{"formula": "tetragonal Li3NbS4", "sg": "I-42m, #121", "xc": "r²SCAN+rVV10", "atomic volume [Å³ per atom]": 21.4}
{"formula": "tetragonal NaAlC", "sg": "P4/nmm, #129", "xc": "HSEsol", "atomic volume [Å³ per atom]": 13.0}
{"formula": "ThNi3", "sg": "Immm", "xc": "r²SCAN+rVV10", "atomic volume [Å³ per atom]": 15.2}
{"formula": "triclinic ordered Hg0.3125Cd0.6875P2", "sg": "P1, #1", "xc": "r²SCAN+rVV10", "atomic volume [Å³ per atom]": 22.9}
{"formula": "orthorhombic GdLuAl2O6", "sg": "Pmn21, #31", "xc": "r²SCAN", "atomic volume [Å³ per atom]": 10.2}
{"formula": "CuPuOS", "sg": "P4/nmm", "xc": "r²SCAN+rVV10", "atomic volume [Å³ per atom]": 15.5}
{"formula": "UCo3B2", "sg": "P6/mmm", "xc": "r²SCAN", "atomic volume [Å³ per atom]": 10.7, "experiment": "volume 10.89 Å³/atom (diffraction)"}
{"formula": "orthorhombic MnP2", "sg": "Pnnm, #58", "xc": "r²SCAN", "atomic volume [Å³ per atom]": 13.6}
{"formula": "TaFeCo", "sg": "Imma", "xc": "r²SCAN", "atomic volume [Å³ per atom]": 13.1}
{"formula": "trigonal HgBiAs", "sg": "P3m1, #156", "xc": "r²SCAN+rVV10", "atomic volume [Å³ per atom]": 27.4}
{"formula": "Sc2SbSe", "sg": "R-3m", "xc": "GGA-PBEsol", "atomic volume [Å³ per atom]": 21.9}
{"formula": "Hf5Te2", "sg": "I4/mmm", "xc": "r²SCAN+D4", "atomic volume [Å³ per atom]": 24.5}
{"formula": "monoclinic Hg2SO4", "sg": "P2/c, #13", "xc": "r²SCAN", "atomic volume [Å³ per atom]": 16.9, "experiment": "volume 16.61 Å³/atom (diffraction)"}
{"formula": "orthorhombic Ba3GeTe", "sg": "Pnma, #62", "xc": "r²SCAN+rVV10", "atomic volume [Å³ per atom]": 44.8}
{"formula": "Pd7In", "sg": "Fm-3m", "xc": "LDA", "atomic volume [Å³ per atom]": 14.6}
{"formula": "monoclinic ordered In0.2Al0.8N", "sg": "P21, #4", "xc": "HSE", "atomic volume [Å³ per atom]": 11.2}
{"formula": "cubic K3Ca12Bi4Se3Br9", "sg": "Pm-3n, #223", "xc": "r²SCAN", "atomic volume [Å³ per atom]": 31.6}
{"formula": "Mg2V4B9", "sg": "R-3m", "xc": "r²SCAN", "atomic volume [Å³ per atom]": 9.2}
{"formula": "tetragonal KSc2Ta7C9", "sg": "P4/mmm, #123", "xc": "r²SCAN", "atomic volume [Å³ per atom]": 12.8}
{"formula": "tetragonal TbCrSi", "sg": "P4/nmm, #129", "xc": "GGA-PBEsol", "atomic volume [Å³ per atom]": 18.0}
{"formula": "Ba2SrLaRu2Ta2O12", "sg": "P42/nnm", "xc": "r²SCAN", "atomic volume [Å³ per atom]": 13.1}
{"formula": "orthorhombic NaPt2Cu3", "sg": "Cmmm, #65", "xc": "r²SCAN", "atomic volume [Å³ per atom]": 15.7}
{"formula": "tetragonal Rb2Ba22Si8O39", "sg": "P4/m, #83", "xc": "r²SCAN", "atomic volume [Å³ per atom]": 17.0}
{"formula": "CrTeO6", "sg": "P21", "case": "no spin", "xc": "r²SCAN+rVV10", "atomic volume [Å³ per atom]": 12.9}